B2 PdLi was studied in DFT (PBEsol), where its lattice constant a equals 2.954 Å, its density equals 7.305 g/cm³, its mean distance to the nearest neighbour equals 2.558 Å, its shortest distance from Li to its first shell of neighbours equals 2.558 Å and its longest distance from Li to its first shell of neighbours equals 2.558 Å. As measured, it has a = 2.977 Å (diffraction). Within LAK, VTi$_{3}$Si$_{2}$Ge$_{2}$ in Pm ((010)-plane biaxial strain: -2.4%) is found to have a density of states within about 0.2 eV of the Fermi level of 0.460 states/eV per atom. Within DFT (r2SCAN), B$_{2}$Te$_{5}$ in I4/m (remark: without LO-TO splitting) is found to have a top optical phonon of 644 cm⁻¹. Within DFT (PBEsol), cesium mercury phosphide (Cs$_{4}$HgP$_{2}$) in R$\bar{3}$m is found to have an elastic Debye temperature of 115.2 K. ordered NbW$_{0.5}$Mo$_{0.5}$ in P2/m ((100)-plane biaxial strain: -1.2%) was studied in DFT (PBE), where its density of states within about 0.2 eV of the Fermi level equals 0.584 states/eV per atom and its mean Fermi velocity equals 6.797 10⁵ m/s. Within DFT (r2SCAN), CsH$_{2}$PO$_{4}$ in P2$_{1}$ ((001)-plane biaxial strain: -0.8%) is found to have a volume of 14.5 Å³ per atom. Experiment gives unstrained CsH2PO4 (P21) a volume of 14.64 Å³/atom (diffraction). Within DFT (PBEsol), wurtzite GaP in P63mc is found to have a mean electron mass of 0.17 electron masses. In experiments on GaP (zincblende, F-43m), the electron mass is 0.35 m_e. Within DFT (PBE), ordered GaAs$_{0.5}$Sb$_{0.5}$ in P3m1 is found to have an energy of formation of -0.22 eV per atom. Within DFT (LDA), LaCoAsO in P4/nmm (at 4 GPa) is found to have a density of states within about 0.2 eV of the Fermi level of 0.401 states/eV per atom, a spin polarisation near the Fermi level of 13.04 % and a largest spin moment on one atom of 0.468 μB. lead hafnium titanium oxide (Pb$_{2}$HfTiO$_{6}$) in R3m was studied in SevenNet-l3i5 (machine-learned potential) (remark: without LO-TO splitting), where its top optical phonon equals 780 cm⁻¹. Within rVV10, W3ReTe8 in P-6m2 (at 4.5 GPa) (remark: doubtful) is found to have a density of states within about 0.4 eV of the Fermi level of 0.288 states/eV per atom. Within DFT (LDA), hexagonal WC in P-6m2 (-3% biaxial strain in the (0001) plane) is found to have a density of states within about 0.2 eV of the Fermi level of 0.132 states/eV per atom, an energy relative to the unstrained cell of 59.63 meV/atom and a mean in-plane stress, positive in tension of -32.28 GPa. SbO$_{2}$ in Pna2$_{1}$ was studied in DFT (PBE), where its theoretical band gap equals 1.58 eV. When it is measured, the band gap is 3.26 eV (powder, UV-vis absorption at room temperature). KAgGeF$_{6}$ in F$\bar{4}$3m was studied in PBE+D3(BJ), where its lowest optical phonon at the zone centre (negative if imaginary) equals -51.22 cm⁻¹. Within PBE+D3(BJ), SiO$_{2}$ in Fd$\bar{3}$m (uniaxial strain ∥ [001]: +1.2%) is found to have a volume of 17.6 Å³ per atom. Experimentally, unstrained SiO2 (Fd-3m) has a volume of 15.04 Å³/atom (diffraction). Within PBE+D3(BJ), Re4S5Se3 in P3m1 is found to have a density of states within about 0.4 eV of the Fermi level of 0.714 states/eV per atom. PdNiSi2 in P21/m was studied in WC, where its energy of formation equals -0.53 eV per atom. Within DFT (PBE), vacancy-ordered double perovskite Cs$_{2}$SnCl$_{6}$ is found to have a shear modulus (Hill average) of 4.49 GPa, a Young's modulus (Hill average) of 11.49 GPa, an elastic constant C11 of 13.46 GPa, an elastic constant C12 of 6.27 GPa and an elastic constant C44 of 5.21 GPa. Within SevenNet-l3i5 (machine-learned potential), lithium calcium aluminum fluoride (LiCaAlF$_{6}$) in P$\bar{3}$1c is found to have a volume of 12.1 Å³ per atom. Experimentally, it has a volume of 11.57 Å³/atom (diffraction). TaNb$_{3}$As$_{2}$Bi$_{2}$ in Cm was studied in PET-OMAD-S (machine-learned potential), where its energy of formation equals -0.22 eV per atom. LaCoO$_{2}$Te in Pmm2 was studied in LDA+U (remark: doubtful: the average over energy may be far from the value at the Fermi level itself, and can even change the other way), where its density of states within about 0.2 eV of the Fermi level equals 0.444 states/eV per atom. Within DFT (PBE), GaAl$_{2}$BN$_{4}$ in Pm (at 12 GPa) is found to have a volume of 9.2 Å³ per atom. Within DFT (PBE), ordered WSe$_{1.25}$Te$_{0.75}$ in Cm (shear strain of +3.6% between the [100] and [010] directions) (remark: doubtful) is found to have a hole mass (harmonic mean over directions) of 0.965 m_e. Within revPBE+D3(BJ), rock-salt RbBr is found to have a theoretical band gap of 4.46 eV. Experiment gives it a band gap of 7.4 eV (rocksalt).